Computed values

Crystal  Space group  System  Theory  Remark  Result  lab value
InAlZnO₄  No. 160  -  LDA  -  hole effective mass (harmonic mean over directions) 2.214 m_0  -
Rh2O3(II)-type indium oxide  -  +1% biaxial strain in the (001) plane  SCAN  doubtful  hole effective mass (harmonic mean over directions) 2.125 m_0  -
CsNaPb2I6  P4/mmm  -  PBE  -  hole effective mass (harmonic mean over directions) 0.122 m_0  -
Ga₄Te₂SeS  No. 156  -  LDA  doubtful: the gap is so narrow that the bands may be inverted  hole effective mass (harmonic mean over directions) 0.206 m_0  -
SrPbZr₂O₆  No. 25  -  PBEsol  doubtful  hole effective mass (harmonic mean over directions) 1.859 m_0  -
cadmium sulfide  No. 186  -  r2SCAN  -  hole effective mass (harmonic mean over directions) 0.379 m_0  CdS (phase not stated): hole mass = 0.8 m_e (weighted average)
Pb2BiNbO6  Pmm2  -  PBEsol  doubtful  hole effective mass (harmonic mean over directions) 1.501 m_0  -
WMo₃S₈  No. 187  +1% biaxial strain in the (0001) plane  PBE+D3(BJ)  -  hole effective mass (harmonic mean over directions) 0.674 m_0; energy difference ΔE with respect to the unstrained lattice 2.831 meV per atom; ⟨σ_∥⟩ (tension positive) 2.782 GPa  -
ScIn₂Al₂N₅  No. 160  -  PBEsol  -  hole effective mass (harmonic mean over directions) 0.671 m_0  -
cubic cesium lead bromide  -  +1.6% uniaxial strain along [111]  PBEsol  -  hole effective mass (harmonic mean over directions) 0.135 m_0; energy difference ΔE with respect to the unstrained lattice 0.380 meV per atom; uniaxial stress σ (positive in tension) 0.181 GPa  unstrained CsPbBr3 (Pnma): hole mass = 0.24 m_e (single crystal, angle-resolved photoelectron spectroscopy)
SnSi5Ge6  Pm  -1.6% uniaxial strain along [100]  r2SCAN  -  hole effective mass (harmonic mean over directions) 0.156 m_0; energy difference ΔE with respect to the unstrained lattice 2.700 meV per atom; uniaxial stress σ (positive in tension) -2.327 GPa  -
Li₂SrTaNbO₇  No. 129  -  PBE  -  hole effective mass (harmonic mean over directions) 1.596 m_0  -
Pb2HfTiO6  P4/mmm  -  PBE+rVV10L+U  -  hole effective mass (harmonic mean over directions) 0.464 m_0  -
CsBa₂PCl₂  No. 187  -  RPBE  doubtful  hole effective mass (harmonic mean over directions) 3.039 m_0  -
Mg₅HgSTe₂Se₃  No. 8  +2.4% biaxial strain in the (100) plane  PBEsol  -  hole effective mass (harmonic mean over directions) 0.365 m_0; energy difference ΔE with respect to the unstrained lattice 5.474 meV per atom; ⟨σ_∥⟩ (tension positive) 1.303 GPa  -
sodium thioantimonite  No. 161  at 6 GPa  GLLB-SC  -  hole effective mass (harmonic mean over directions) 0.665 m_0  -
Li₄PH  No. 88  -  LDA  -  hole effective mass (harmonic mean over directions) 1.343 m_0  -
Cs₂Pt₃S₂Se₂  No. 42  -  PBE  -  hole effective mass (harmonic mean over directions) 1.426 m_0  -
Sr₂TiSnO₆  No. 225  -  PBE  doubtful  hole effective mass (harmonic mean over directions) 1.125 m_0  -
SnSe  -  sheet  PW91  -  hole effective mass (harmonic mean over directions) 0.142 m_0  -
GeSiO₄  No. 20  -1% uniaxial strain along [001]  PBEsol  -  hole effective mass (harmonic mean over directions) 2.530 m_0; energy difference ΔE with respect to the unstrained lattice 0.296 meV per atom; uniaxial stress σ (positive in tension) -0.413 GPa  -
TiGeSi2N4O2  P1  +1% uniaxial strain along [010]  LDA  -  hole effective mass (harmonic mean over directions) 2.525 m_0  -
2H-silver gallium oxide  No. 194  -1.2% biaxial strain in the (0001) plane  PBE+D3  -  hole effective mass (harmonic mean over directions) 1.372 m_0  -
3C-SiC  F-43m  +2.4% shear strain between [001] and [110]  PBE+D4  -  hole effective mass (harmonic mean over directions) 0.525 m_0; energy difference ΔE with respect to the unstrained lattice 4.696 meV per atom; tangential stress 6.098 GPa  unstrained SiC (3C, F-43m): hole mass = 0.45 m_e